Compound; Space group; System; Theory; Remark; Result; observed
Ag2InGaTe4; I-42m; (100) surface, 9.4 Å film; GGA-PBEsol; -; computed smallest direct gap 0.674 eV; AgGa0.5In0.5Te2 (alloy, I-42d): band gap = 1.16 eV (film, 295 K, optical absorption edge)
Sc2YZn; P4/mmm; Ni_Zn, 1 in 8; HSE06 hybrid DFT; -; density of states within about 0.4 eV of the Fermi level 0.859 states/eV per atom; -
PdAgTl2Cl6; Fm-3m; neutral Tl-on-Ag antisite, 40-atom cell, from the pure elements; DFT-LDA; doubtful: it includes the strain energy of another functional's geometry; formation energy -0.88 eV; -
Al2GaN3(100) surface; I-4m2; 6.3 Å film; r²SCAN+D3(BJ); -; computed smallest direct gap 2.659 eV; Al2GaN3 (alloy, P63mc): band gap = 4.87 eV (film, optical transmittance and reflectance)
Y4Ir2Pd; R-3m; Lu substituting for Y (7-fold site), 1 in 16; vdW-DF-cx; -; density of states within about 0.4 eV of the Fermi level 0.521 states/eV per atom; -
ordered Sr2InAu3Sn0.5Ge3.5; I-42m; -; GGA-PBEsol; -; formation energy -0.51 eV per atom; -
Al2C2NTi5; R-3m; Sn_Ti (next to 3 C), 1 in 20; MACE-MPA-0 (machine-learned potential); -; substitution energy 3.19 eV; -
Mg3MoN4(110) surface; C2/m; 11.2 Å film; GGA-PBEsol; -; surface energy 1.87 J/m²; -
SrCaZn2Si2; P-3m1; (11-20) surface, 8.4 Å film; GGA-PBEsol; doubtful: this method may have relaxed the cell to another structure than the given one; work function 3.40 eV; -
infinite-layer CaCuO2; -; neutral O_i, 32-atom cell, from the pure elements; r²SCAN+D4; -; formation energy 0.85 eV; -
Co3Cu4(110) surface; Imm2; 10.1 Å film; GGA-PBEsol; -; work function 5.03 eV; -
MnSn4Te5; I4; -; HSE06 hybrid DFT; -; net magnetic moment 0.50 μB per atom; -
Pb2S2SnTe; P-3m1; -; PET-OMat-S (machine-learned potential); -; "elastic constant C44 37.29 GPa; Poisson's ratio (Hill average) 0.286; longitudinal speed of sound in a polycrystal 3.352 km/s; transverse speed of sound in a polycrystal 1.835 km/s; elastic Debye temperature 198.6 K"; -
ordered CdS0.875Se0.125; R3m; neutral S_i, 48-atom cell, from the pure elements; r²SCAN+SOC; doubtful: it includes the strain energy of another functional's geometry; formation energy 1.71 eV; -
BrLiO2Po(001) surface; P2_1/m; 7.2 Å film; r²SCAN+D3(BJ)-ATM; -; ionization potential 5.99 eV; -
CrFrSe2(11-20) surface; R-3m; 3.9 Å film; HSE06 hybrid DFT; -; net magnetic moment 0.75 μB per atom; -
Ni6SnZn; P-6m2; neutral Zn_Ni (site 2 of 2), 24-atom cell; HSE06 hybrid DFT; -; "density of states within about 0.4 eV of the Fermi level 0.325 states/eV per atom; largest spin moment on one atom 0.762 μB"; -
Al3CuRu2(010) surface; Cmmm; 6.2 Å film; DFT-LDA; -; work function 4.99 eV; -
ordered CdSe0.25S0.75; P-43m; -; r2SCAN meta-GGA; -; energy of mixing from CdS and CdSe in the F-43m structure 4.351 meV/atom; -
As2CaCo2(100) surface; P4/nmm; 4.0 Å film; DFT-LDA; -; "density of states within about 0.2 eV of the Fermi level 0.989 states/eV per atom; spin polarisation near the Fermi level -28.53 %; largest spin moment on one atom 0.900 μB"; -
ordered Sc3Hf1.5Ti0.5N4; Cm; -; r2SCAN meta-GGA; -; formation energy -1.87 eV per atom; -
FNa3Te; Pm-3m; S_Te, 1 in 8; r2SCAN meta-GGA; doubtful; "refractive index at 193 nm 1.909; extinction coefficient at 193 nm 1.640"; -
ordered InP0.5As0.5(010) surface; Cm; 4.2 Å film; GGA-PBEsol; -; electron affinity 3.64 eV; -
Ir2Sn3Ti3; P-62m; -; HISS; -; density of states within about 0.4 eV of the Fermi level 0.519 states/eV per atom; -
CrMo2W; P4mm; -; GGA-PBEsol; without LO-TO splitting; highest zone-center phonon frequency 289 cm⁻¹; -
La12ScY3; P4/mmm; neutral V_La (site 3 of 5), 32-atom cell; r²SCAN+SOC; -; density of states within about 0.4 eV of the Fermi level 1.412 states/eV per atom; -
Al2CuTi3(001) surface; P2/m; 20.5 Å film; rev-vdW-DF2; -; work function 4.30 eV; -
Hf2N; Pnnm; -; SevenNet-0 (machine-learned potential); -; formation energy -1.30 eV per atom; -
Cu5RuTi6(010) surface; Cmm2; 13.1 Å film; r2SCAN meta-GGA; -; density of states within about 0.2 eV of the Fermi level 0.780 states/eV per atom; -
AlAs7Ga6; I-4m2; -; r2SCAN meta-GGA; -; "lattice constant a 4.010 Å; lattice constant c 39.66 Å"; -
AuF2; Cmce; 2D form, 4 layers; rVV10; -; work function 6.57 eV; -
LaP2Ru2(101) surface; I4/mmm; 11.3 Å film; GGA-PBEsol; -; density of states within about 0.2 eV of the Fermi level 0.712 states/eV per atom; -